Q: What does SCAN+rVV10 give for orthorhombic Cu2CoO3 (Pmmn)?
A: The calculated E_gap is 0.00 eV.
As measured, Cu2CoO3 (Pmmn) has a band gap of 1.34 eV (nanostructure, diffuse reflectance).

Q: What does DD-r²SCANH give for orthorhombic CsPo (Pbam)?
A: The calculated E_gap is 1.66 eV.

Q: What does HSE06 hybrid DFT give for La4InGaN2 (P-6m2)?
A: The calculated E_gap is 0.00 eV.

Task: estimate the TASK result for orthorhombic IrAsTe (Pca21) (-2.25% [010] uniaxial strain).
Answer: calculated E_gap 1.15 eV

Task: estimate the HSE06 hybrid DFT result for rhombohedral GaAl3BAs5 (R3m).
Answer: calculated E_gap 1.03 eV

Q: What does HSE06 hybrid DFT give for trigonal NiGa4 (P3121)?
A: The calculated E_gap is 0.00 eV.

Q: What does MN12-SX give for trigonal PbSi3 (P3m1)?
A: The calculated E_gap is 0.00 eV.

Q: What does GW (G0W0@r²SCAN) give for tetragonal Pb2HfTiO6 (P4/mmm)?
A: The calculated E_gap is 2.98 eV.